Compound  Space group  Case  Functional  Theoretical smallest direct gap [eV]  experiment
Ga3AlO6  Cm  +3.6% uniaxial strain along [100], other dimensions held  HSE06@PBE  4.215  Al0.5Ga1.5O3 (alloy, monoclinic beta, C2/m): band gap 5.15 eV (film, XPS energy loss onset)